Formula	Symmetry	System	Functional	Remark	Result	observed
MnCs₂F₅	P4/mmm, No. 123	biaxial ε∥ = +1.5%, (001) plane	DFT-LDA	not the ground state	cell volume per atom 20 Å^3/atom	-
GeS₂	P4₂/nmc, No. 137	-	HSE06+D3(BJ)	-	cell volume per atom 21 Å^3/atom	GeS2 (I-42d): volume = 22.88 Å³/atom (diffraction)
Al₆K	Pm3̄m, No. 221	-	GGA-PBEsol	-	DOS within ~0.2 eV of EF 0.605 states/eV per atom; elastic constant C11 60.05 GPa; elastic constant C12 15.79 GPa; elastic constant C44 -0.09 GPa	-
Cd₂SnCaO₄	P1, No. 1	-	r2SCAN meta-GGA	doubtful: it includes the strain energy of another functional's geometry	total-energy difference E − E(ordered Pmm2) -20.74 meV atom⁻¹	-
Sc₄Se₃Te₃	R3̄m, No. 166	biaxial ε∥ = +0.75%, (0001) plane	SCAN+rVV10	-	calculated min. direct gap 1.356 eV	-
Ge₂Sb₂Te₃S₂	Cm, No. 8	-	GGA-PBEsol	-	heat of formation -0.1 eV/atom	-
GaCdCuS₃	Cm, No. 8	P1-type order, 57% pairs of dissimilar atoms	r2SCAN meta-GGA	-	cell volume per atom 21 Å^3/atom	-
ZnS	P6₃/mmc, No. 194	-	r2SCAN meta-GGA	-	calculated min. direct gap 1.942 eV	ZnS (β, F-43m): band gap = 3.66 eV
NaSbTe₂	C2/c, No. 15	-	TASK	doubtful: the result may owe much to the strain of another method's geometry	calculated band gap 0.2 eV	NaSbTe2 (alloy, Fm-3m): band gap = 0.47 eV
CdMg₃F₈	Cmmm, No. 65	(100) plane strained biaxially by +3%, remaining dimensions unchanged	PET-OMat-S (machine-learned potential)	-	strain energy Es 14.28 meV atom⁻¹; average in-plane stress (tensile positive) 5.636 GPa	-
Ir₇W	Fm3̄m, No. 225	-	r2SCAN meta-GGA	-	DOS within ~0.2 eV of EF 0.602 states/eV per atom	-
Ni₂Li	Imma, No. 74	-	PBEsol+DMFT	-	maximum long-time d-shell magnetic moment in the paramagnetic phase 0.271 μ_B; largest instantaneous d-shell magnetic moment 0.997 μ_B; mass enhancement m*/m 2.194	-